compound, space group, system, method, remark, result, measured
C4H21NO6, #11, under an applied pressure of 1 GPa, HSE06+D3(BJ), doubtful, hole conductivity effective mass (directional harmonic mean) 4.193 m₀, -
Sn3CuPd2, R-3c, -, rMS-RPBEl, doubtful: it includes the strain energy of another functional's geometry, ΔE_f -0.40 eV per atom, -
Al3NbRu4, #65, -, DFT-HSE06, -, ΔE_f -0.89 eV per atom, -
CCl3F3Si, #12, -, HSE06+D3, -, conduction-band effective mass 1.31 m₀, -
ilmenite-type ZnSnO3, R-3, -, SevenNet-0 (machine-learned potential), -, V/N 11.9 Å³/atom, -
Cs5CuO2Te, #123, -, LDA+U, -, conduction-band effective mass 0.45 m₀, -
SrCaMg2Ag4, Pmm2, +2.4% biaxial strain in the (010) plane, PET-MAD-S 1.6 (machine-learned potential), -, energy relative to the unstrained structure 5.397 meV per atom; average of the two in-plane principal stresses (tension taken as positive) 1.468 GPa, -
Ru5W2, #166, -, DFT-r2SCAN, -, density 14.50 g/cc; mean NN distance 2.700 angstrom; cell length a 2.727 angstrom; c-axis length 46.60 angstrom; mean distance between the tungsten site and the 12 closest atoms 2.733 angstrom, -
B2Fe5, #65, -, SevenNet-0 (machine-learned potential), -, ΔE_f -0.23 eV per atom, -
O3SrTi, #99, -, rev-vdW-DF2, -, V/N 12.1 Å³/atom, O3SrTi (Pm-3m): volume 11.91 Å³/atom (diffraction)
Al6CoCu, #187, -, MACE-MPA-0 (machine-learned potential), -, ΔE_f -0.16 eV per atom, -
NbCo2, P63/mmc, "-4.5% biaxial strain in the (10-10) plane, other dimensions held", DFT-HSE06, doubtful, total magnetic moment per atom 1.40 μB/atom, -
InScBi, P4/nmm, -, SCAN, -, average DOS within approximately ±0.2 eV of the Fermi level 0.815 states/eV per atom, -
BaCu4P2, #166, "biaxial ε_∥ = -3%, (0001) plane", PET-OMat-S (machine-learned potential), -, energy relative to the unstrained structure 18.77 meV per atom; average of the two in-plane principal stresses (tension taken as positive) -6.441 GPa, -
Bi2ClGdO4, #123, -, TASK, -, total magnetic moment per atom 0.88 μB/atom, -
Cr5Sn, #65, -, DFT-HSE06, -, computed E_g 0.00 eV, -
Cu2LuSi2Y, #187, -, PET-OMat-S (machine-learned potential), -, modulus of rigidity (Hill average) 61.57 GPa; E_Hill 152.0 GPa; elastic constant C11 208.8 GPa; elastic constant C12 57.39 GPa; elastic constant C13 64.45 GPa; elastic constant C33 107.9 GPa, -
Mn4Pd8MgGaBi2, C2/m, -, DFT-PBEsol, -, mean distance between the gallium site and the 8 closest atoms 2.617 angstrom, -
Sn2Ta2O7, C2/m, "+3% biaxial strain in the (001) plane, other dimensions held", DFT-r2SCAN, -, hole conductivity effective mass (directional harmonic mean) 0.984 m₀; energy relative to the unstrained structure 15.83 meV per atom; average of the two in-plane principal stresses (tension taken as positive) 5.921 GPa, -
HfAlGe, Cmcm, -1.5% biaxial strain in the (001) plane, PET-OMat-S (machine-learned potential), -, V/N 17.8 Å³/atom, -
Al4Cu3Ru, #123, -, DFT-HSE06, -, ΔE_f -0.40 eV per atom, -
ordered In0.8Al0.2P, #119, -, HLE16, -, hole conductivity effective mass (directional harmonic mean) 0.280 m₀, -
Cr3Au, Pm-3n, on the lattice of V3Au, r2SCAN+rVV10, -, average DOS within approximately ±0.2 eV of the Fermi level 0.490 states/eV per atom; maximum local spin moment 0.978 μB, -
Cu2O2Sr, #141, "biaxial ε_∥ = -1.5%, (100) plane", DFT-r2SCAN, -, V/N 14.5 Å³/atom, -